DFT results

| formula | symmetry | system | theory | remark | result | measured |
|---|---|---|---|---|---|---|
| InGaSSe | - | isolated sheet | HSE06@PBE | - | ionization energy 6.26 eV | - |
| Ag2SnBr6 | Fm-3m | - | PET-OMat-S+D3(BJ) (machine-learned potential) | without LO-TO splitting | highest-frequency Γ mode without LO–TO splitting 226 1/cm | - |
| Al4P3As | I-42m | -0.5% biaxial strain in the (001) plane | PBEsol | - | strain perpendicular to the (001) plane 0.513 % | - |
| intermetallic KPb2 | Fd-3m | - | PBE | doubtful | density of states N(E) averaged over approximately EF ± 0.2 eV 0.830 states/eV per atom | - |
| tin nitride Sn3N4 | P31c | - | PET-OMAD-S (machine-learned potential) | - | elastic stiffness coefficient c44 45.96 GPa; ν (Hill average) 0.341; HV (empirical estimate) 6.875 GPa; polycrystalline longitudinal sound velocity 5.716 km s⁻¹; transverse wave speed cT in a polycrystalline solid 2.806 km s⁻¹; Debye temperature from elastic constants 365.5 K | Sn3N4 (γ, spinel, Fd-3m): Vickers hardness = 11 GPa |
| AgCl | Pm-3m | - | HSE06 | - | theoretical min. direct gap 3.564 eV | AgCl (Fm-3m): smallest direct gap = 5.15 eV (single crystal, direct transition at zone centre) |
| scandium indium nitride Sc2InN3 | P-3m1 | uniaxially strained by -2% along [0001] | r²SCAN+D3(BJ) | - | conduction-band effective mass 0.55 m₀ | - |
| GdIrSn | Pnma | - | PBE+U | - | largest atomic spin magnetic moment 6.910 μ_B | - |
| hafnium platinum silicide HfPtSi2 | Pmc2_1 | -3.6% biaxial (010) strain at constant perpendicular cell length | PBE+SOC | - | density of states N(E) averaged over approximately EF ± 0.2 eV 0.473 states/eV per atom | - |
| intermetallic Ni7Ru | Fm-3m | - | AM05 | - | spin polarization near EF -44.68 %; largest atomic spin magnetic moment 0.754 μ_B | - |
| cubic perovskite PbMoO3 | Pm-3m | at 6 GPa | PBEsol | - | lowest zone-center optical phonon frequency (negative if imaginary) 62.58 1/cm | - |
| Fe3Ta4O13 | Cm | - | PBE+U | - | a-axis length 12.96 Å; b-axis length 7.431 Å; c-axis length 7.508 Å; lattice angle β of the conventional cell 124.3 ° | - |
| Ni3SeO6 | R3 | - | PBE+U | not the ground state | net magnetization 0.60 Bohr magnetons per atom | - |
| In4Ga4P5As3 | Cm | - | PBE+D3(BJ) | - | conduction-band effective mass 0.05 m₀ | - |
| hcp Cu | P6_3/mmc | - | MACE-MPA-0 (machine-learned potential) | - | total energy with respect to the I4/mmm structure -30.13 meV per atom | - |
| alpha-quartz SiO2 | P3221 | -2.4% uniaxial strain along [0001] | HSE06@PBE | - | theoretical min. direct gap 7.881 eV | unstrained SiO2 (P42/mnm): optical gap = 8.75 eV (single crystal, 290 K, optical absorption threshold) |
| ordered Ga0.5Al0.5N | Cm | - | PBE | - | crystal density 4.624 g/cm^3; mean nearest-neighbour (NN) spacing 1.919 Å; a-axis length 11.65 Å; b-axis length 3.174 Å; c-axis length 5.491 Å; lattice angle β of the conventional cell 118.1 ° | - |
| Sn3GeSe4 | Pm | +1% biaxial strain in the (001) plane, other dimensions held | rev-vdW-DF2 | - | theoretical band gap Eg 0.57 eV | - |
| HfSn3S8 | - | sheet, +1% biaxial strain in its plane | PBEsol | - | strain-induced change in total energy 1.914 meV per atom; average in-plane stress σ2D (+ tensile, − compressive) 0.842 N/m | - |
| 3C-SiC | F-43m | +1.5% biaxial strain in the (001) plane | HSE06@PBE | - | theoretical min. direct gap 5.703 eV | unstrained SiC (cubic, F-43m): smallest direct gap = 6.0 eV (300 K) |
| potassium indium vanadium oxide K2In2V2O7 | P1 | - | PBE+U | - | largest atomic spin magnetic moment 1.880 μ_B | - |
| ordered Ta0.4Nb0.6N | C2/m | - | LDA | doubtful: it includes the strain energy of another functional's geometry | enthalpy of formation -1.60 eV atom⁻¹ | - |
| B1 RbI | - | - | GW (G₀W₀@PBE) | - | theoretical min. direct gap 5.935 eV | band gap = 6.3 eV (rock salt, mostly low-temperature values) |
| Ge | - | isolated sheet | PBEsol | - | density of states N(E) averaged over approximately EF ± 0.2 eV 0.146 states/eV per atom | - |
| ordered Si0.5Ge0.25Sn0.25 | P3m1 | uniaxially strained by -2.25% along [1-100] | r2SCAN | - | density of states N(E) averaged over approximately EF ± 0.2 eV 0.073 states/eV per atom; strain-induced change in total energy 4.514 meV per atom; applied uniaxial stress (σ > 0 for tension) -2.558 GPa | - |
| Ga3Al3AsP5 | P1 | - | PBE+D3+SOC | doubtful | conduction-band effective mass 0.47 m₀ | - |
| lead bismuth tantalum oxide Pb2BiTaO6 | Amm2 | - | PBEsol | - | a-axis length 8.067 Å; b-axis length 6.330 Å; c-axis length 6.517 Å; crystal density 8.985 g/cm^3; mean nearest-neighbour (NN) spacing 2.068 Å | - |
| Sb4SeTe5 | P1 | -1% biaxial strain in the (010) plane | r²SCAN+D3(BJ) | - | theoretical band gap Eg 0.20 eV | - |
| Al3Ga2P3Sb2 | R3m | - | SevenNet-l3i5 (machine-learned potential) | - | polycrystalline shear modulus in the Voigt-Reuss-Hill approximation 31.51 GPa; E_VRH 81.01 GPa; elastic stiffness coefficient c11 108.5 GPa; elastic stiffness coefficient c12 42.40 GPa; elastic stiffness coefficient c13 37.63 GPa; elastic stiffness coefficient c33 113.6 GPa | - |
| gallium aluminum arsenide Ga2AlAs3 | I-4m2 | - | PBEsol+D3(BJ) | - | theoretical band gap Eg 1.00 eV | - |
| nickel palladium rhodium sulfide NiPdRh4S8 | F-43m | ε_biax = -1.2% in the (001) plane | PET-OMat-S (machine-learned potential) | - | mean atomic volume 16.8 Å³/atom | - |
| ZrTi3O8 | P-4m2 | at 12 GPa | SevenNet-0 (machine-learned potential) | - | mean atomic volume 11.8 Å³/atom | - |